{"compound": "monoclinic gallium telluride Ga2Te5", "space_group": "C2/m", "measured": "Ga2Te5 (I4/m): smallest direct gap = 1.36 eV (film, optical absorption corrected for scattering)", "method": "DD-r2SCANH", "calculated band gap [eV]": 0.85}